First-principles data

Crystal & Symmetry & System & Theory & Remark & ω_max(Γ) [cm^-1] & experiment \\
\hline
CaPb2MoO6 (calcium lead molybdenum oxide) & C2/m, no. 12 & - & PBEsol & without LO-TO splitting & 756 & - \\
La2N (lanthanum nitride) & P-3m1, no. 164 & - & HSE06 & without LO-TO splitting & 344 & - \\
SrMg2H6 (strontium magnesium hydride) & P4/mmm, no. 123 & at 16 gigapascals & optB86b-vdW & without LO-TO splitting & 2356 & - \\
intermetallic CaRhNiSn2 & I-4m2, no. 119 & - & SevenNet-l3i5 (machine-learned potential) & without LO-TO splitting & 209 & - \\
CdTa2O6 (cadmium tantalum oxide) & C2/m, no. 12 & - & SevenNet-l3i5 (machine-learned potential) & without LO-TO splitting & 817 & - \\
CuBa2O2F & R-3m, no. 166 & (0001) in-plane biaxial strain of +2%, no out-of-plane cell relaxation & r2SCAN+D3(BJ)-ATM & without LO-TO splitting & 632 & - \\
Sn4PbSe5 (tin lead selenide) & I4/m, no. 87 & at 8 gigapascals & MACE-MPA-0 (machine-learned potential) & without LO-TO splitting & 158 & - \\
Zr2Se (zirconium selenide) & P-3m1, no. 164 & - & r2SCAN & without LO-TO splitting & 227 & - \\
K2PtS2 & Immm & - & PBEsol & without LO-TO splitting & 353 & - \\
Lu2ZrN2 (lutetium zirconium nitride) & R-3m, no. 166 & - & rVV10 & without LO-TO splitting & 454 & - \\
Cd3Mg2S4Se & R3m, no. 160 & - & r2SCAN & without LO-TO splitting & 376 & - \\
K3ClBr2 & P-3m1, no. 164 & - & PBEsol+SOC & without LO-TO splitting & 165 & - \\
TaHf2Se3Te3 & P3m1, no. 156 & (0001) in-plane biaxial strain of -4.5%, no out-of-plane cell relaxation & rVV10 & without LO-TO splitting & 236 & - \\
intermetallic Hf2W3Mn & R-3m, no. 166 & - & MACE-MPA-0 (machine-learned potential) & without LO-TO splitting & 262 & - \\
BCl & P4_2/nmc, no. 137 & at 1 gigapascals & PET-OMat-S+D3(BJ) (machine-learned potential) & without LO-TO splitting & 1386 & BCl (P42/nmc) at ambient pressure: highest zone-centre phonon 1302 cm⁻¹ (Raman and infrared spectroscopy) \\
CsK3H4 (cesium potassium hydride) & I4/mmm, no. 139 & - & r2SCAN & without LO-TO splitting & 698 & - \\
CdHg2S2Se & R3m & - & Stillinger-Weber (force field) & without LO-TO splitting & 347 & - \\
In2SeI4 & I4/mmm, no. 139 & - & HSE06 & without LO-TO splitting & 133 & - \\
MgCd4ZnTe6 (magnesium cadmium zinc telluride) & P3m1, no. 156 & - & PET-MAD-S 1.6 (machine-learned potential) & without LO-TO splitting & 276 & - \\
Ti2VSi3 (titanium vanadium silicide) & Amm2, no. 38 & +0.8% biaxial strain parallel to (100) & PET-OMat-S (machine-learned potential) & without LO-TO splitting & 391 & - \\
Mn3Co4Ge (manganese cobalt germanide) & I4/mmm, no. 139 & +0.8% biaxial strain parallel to (100) & PET-OMat-S (machine-learned potential) & without LO-TO splitting & 286 & - \\
HBr phase III & Cmc21 & at 1 GPa & r2SCAN+D3(BJ) & without LO-TO splitting & 2245 & - \\
Li7O2Cl3 & I4/mmm, no. 139 & - & PBEsol & without LO-TO splitting & 594 & - \\
ZnCdGe2Sb4 & I-4, no. 82 & - & SevenNet-l3i5 (machine-learned potential) & without LO-TO splitting & 187 & - \\
intermetallic Zr2AgGa & P4/mmm, no. 123 & - & PBEsol & without LO-TO splitting & 218 & - \\
intermetallic NbPtGa & F-43m, no. 216 & - & r2SCAN & without LO-TO splitting & 212 & - \\
Be5MgS2Te4 & P3m1, no. 156 & uniaxial strain ∥ [0001]: -1.5% & HSE06 & without LO-TO splitting & 632 & - \\
intermetallic Nb3Co4Cu & I4/mmm, no. 139 & in the unit cell of Nb3Ru4Cu & MACE-MPA-0 (machine-learned potential) & without LO-TO splitting & 180 & - \\
Ca2STe & R-3m, no. 166 & - & r2SCAN & without LO-TO splitting & 249 & - \\
intermetallic La7Al & Fm-3m, no. 225 & - & SevenNet-0 (machine-learned potential) & without LO-TO splitting & 102 & - \\
PbCdCu2STe3 & Cm, no. 8 & - & r2SCAN & without LO-TO splitting & 265 & - \\
B2Al3P3Sb2 & R3m, no. 160 & - & r2SCAN & without LO-TO splitting & 671 & - \\